Computed values

## Al3NiNb2 (P63/mmc, no. 194)
MVS results
calculated band-gap energy: 0.00 eV

## In3PAs2 (Pm, no. 6), 44% unlike-species pairs, Pm ordering
HISS results
remark: doubtful: the k-mesh, or the interpolation on it, may be too coarse
calculated band-gap energy: 1.02 eV
experiment: In3PAs2 (alloy, F-43m): band gap = 0.7 eV (0 K, transmission edge and photoluminescence)

## Ti3HfCN2 (P1, no. 1)
HSE06 results
calculated band-gap energy: 0.00 eV

## Al3GaIn3P7 (R3m, no. 160), +2% biaxial strain parallel to (0001), zero out-of-plane strain
HSE06 results
calculated band-gap energy: 1.83 eV

## InGaFe6 (P4/mmm, no. 123)
BEEF-vdW results
calculated band-gap energy: 0.00 eV

## CdSb4Te7 (P-3m1, no. 164)
HSE06 results
calculated band-gap energy: 0.46 eV

## PbSrGe2O6 (Fm-3m, no. 225), +1.5% strain along the [111] axis, no transverse cell relaxation
rSCAN results
calculated band-gap energy: 0.33 eV

## Pd2Si5GeP4 (P1, no. 1), uniaxially strained by -3% along [010]
r2SCAN results
calculated band-gap energy: 0.23 eV

## Fe2P2O7 (P21/c)
PBEsol results
calculated band-gap energy: 0.17 eV

## Ag2SrSeTe (P3m1, no. 156), +3% biaxial strain parallel to (10-10), zero out-of-plane strain
DD-PBE0 results
calculated band-gap energy: 0.99 eV

## MgCdZn4Se6 (P3m1), -1.5% uniaxial strain along [1-100]
r²SCANh results
calculated band-gap energy: 2.01 eV

## Y3O2 (R-3m, no. 166)
HSE06 results
calculated band-gap energy: 0.00 eV

## Ga2TeS (P-3m1, no. 164), uniaxially strained by +1.6% along [1-100]
BEEF-vdW results
calculated band-gap energy: 0.00 eV

## PbGe2SSe2 (Imm2, no. 44)
r2SCAN results
calculated band-gap energy: 0.50 eV

## C6H8N8O8 (C2/m, no. 12), P = 3 GPa
HSE06+D3 results
calculated band-gap energy: 1.58 eV

## C10H20MgO12 (P-1), at 0.5 GPa
rVV10 results
calculated band-gap energy: 2.97 eV